KTeOF3 (P21): theory against experiment

### Volume
| source | value | notes |
|---|---|---|
| r²SCAN | 19.19 Å³/atom | calculated |
| expt. | 20.70 Å³/atom | diffraction |